Simulation summary

DFT-r2SCAN predicts that wurtzite GaP (P6_3mc) has a V/N of 20.6 Å³/atom. In the lab, GaP (F-43m) shows a volume of 20.24 Å³/atom (diffraction).